Simulation summary

Formula; Space group; Case; measured; Method; Theoretical band gap [eV]
Pt2Si3; P-3m1; -; -; PW91; 0.00
2H-ZnSe; -; -; band gap = 2.8 eV (wurtzite, 300 K, direct); rSCAN; 1.92
hexagonal diamond Si; P63/mmc; +1.5% shear strain between [1-100] and [11-20]; unstrained Si (4-layer polytype, P63/mmc): band gap = 1.2 eV (optical transmission); HSE06@PBE; 0.79
LaAuGe; P63mc; at 2 GPa; -; DFT (LDA); 0.00